Computed values

| Crystal | Space group | Case | Theory | Remark | Result | expt. |
|---|---|---|---|---|---|---|
| TaAlMg₂O₆ | Fm3̄m | - | MACE-MPA-0 (machine-learned potential) | - | average volume per atom 11.1 Å^3/atom | - |
| rock salt chromium mononitride | - | - | PET-OMat-S (machine-learned potential) | not the ground state | polycrystalline longitudinal sound velocity 7.826 km/s; transverse sound velocity vt of the polycrystalline aggregate 4.672 km/s; θD^el 745.9 K | - |
| rutile molybdenum dioxide | - | - | DFT (r2SCAN) | - | density of electronic states g(E) within roughly 0.2 eV on either side of the Fermi level 0.196 states/eV per atom; spin polarization near EF 100 %; largest local magnetic moment (spin contribution) 1.190 μ_B | - |
| InTlP₂ | P4/mmm | - | DFT (LDA) | - | formation energy from the elements 0.20 eV per atom | - |
| MoTi₄N₃ | P6₃/mmc | - | GFN1-xTB (tight binding) | - | elastic stiffness constant C44 66.31 GPa; Voigt-Reuss-Hill Poisson ratio ν_VRH 0.336; polycrystalline longitudinal sound velocity 6.900 km/s; transverse sound velocity vt of the polycrystalline aggregate 3.426 km/s; θD^el 506.6 K | - |
| Ni₂CoRu | Cc | -2.4% [100] uniaxial strain | DFT (PBE) | - | magnetic moment 0.72 Bohr magnetons per atom | - |
| InGaN2 | P-4m2 | +4.5% uniaxial strain along [001] | HSE06@PBE | - | calculated Eg (direct) 1.187 eV | In0.5Ga0.5N (alloy, wurtzite, P63mc): band gap = 1.75 eV (film, 295 K, optical absorption) |
| TiRuSnLaO₆ | F4̄3m | - | DFT (PBE) | - | formation energy from the elements -2.15 eV per atom | - |
| ZnCd₂Se₃ | P3m1 | - | Stillinger-Weber (force field) | - | average volume per atom 25.9 Å^3/atom | - |
| ordered W₀.₅Mo₀.₅N | P3m1 | under biaxial strain of +2% in the (101̄0) plane | DFT (PBE) | - | density of electronic states g(E) within roughly 0.2 eV on either side of the Fermi level 0.703 states/eV per atom; E(ε) − E(0) 13.56 meV per atom; average in-plane normal stress (+ tensile, − compressive) 8.918 GPa | - |
| Zn₂Co₁₂Sb₃P₄ | P6̄ | - | DFT (PBE) | - | magnetic moment 0.07 Bohr magnetons per atom | - |
| LaRbS₂ | R3̄m | +1.6% [0001] uniaxial strain | MACE-MPA-0+D3(BJ) (machine-learned potential) | - | average volume per atom 30.3 Å^3/atom | unstrained LaRbS2 (R-3m): volume = 30.54 Å³/atom (293 K, diffraction) |
| Mo2RhNiAl4 | R-3m | at 4 GPa | WC | - | density of electronic states g(E) within roughly 0.2 eV on either side of the Fermi level 1.089 states/eV per atom | - |
| PbHgSeTe | P4/mmm | at 6 GPa | SCAN | - | density of electronic states g(E) within roughly 0.2 eV on either side of the Fermi level 0.235 states/eV per atom; average Fermi velocity 8.136 10⁵ m/s | - |
| TaZrSi₂ | R3̄m | - | DFT (PBE) | - | ρ 7.458 g/cc; mean distance to the closest neighbouring atom 2.611 angstrom; unit cell dimension a 3.729 angstrom; lattice parameter c 18.22 angstrom; Si-site bond length averaged over the 6 nearest neighbours 2.635 angstrom | - |
| gallium(II) selenide (GaSe) | I4/mcm | +2.4% [110] uniaxial strain | DFT (r2SCAN) | - | E(ε) − E(0) 1.612 meV per atom; uniaxial stress σ (positive in tension) 1.008 GPa | - |
| lutetium tantalate (LuTaO₄) | Immm | - | DFT (r2SCAN) | - | directionally averaged hole effective mass (harmonic mean) 0.992 m_0; energy difference ΔE with respect to the Cmmm ordered configuration -25.64 meV per atom | - |
| BiSbSe3 | R3m | - | PBE+D3 | - | elastic stiffness constant C44 22.81 GPa | - |
| TiZrBa₂O₆ | P4/mmm | under biaxial strain of -1% in the (110) plane | DFT (PBE) | - | unit cell dimension a 5.807 angstrom; lattice parameter c 4.109 angstrom; ρ 6.110 g/cc; mean distance to the closest neighbouring atom 2.188 angstrom; minimum first-shell distance around Ti 1.970 angstrom; longest Ti bond length in the first coordination shell 2.054 angstrom | - |
| platinum diselenide (PtSe₂) | - | free-standing 2D crystal, uniaxial ΔL/L0 = +1% along the in-plane direction orthogonal to a shortest lattice vector | HSE06@PBE | - | calculated Eg (direct) 2.058 eV | - |
| wurtzstannite silver zinc tin sulfide | - | - | DFT (LDA) | doubtful: it includes the strain energy of another functional's geometry | formation energy from the elements -0.40 eV per atom | - |
| SnSi₅C₆ | P3m1 | at p = 3 GPa | PET-OMat-S (machine-learned potential) | - | lowest zone-center optical phonon frequency (negative if imaginary) 87.64 cm^-1 | - |
| Pd2Si | P63/mmc | - | PET-MAD-S 1.6 (machine-learned potential) | - | average volume per atom 14.1 Å^3/atom | Pd2Si (P-62m): volume = 13.94 Å³/atom (diffraction) |
| WCrO6 | P4/mmm | - | DFT (PBE) | - | magnetic moment 0.03 Bohr magnetons per atom | - |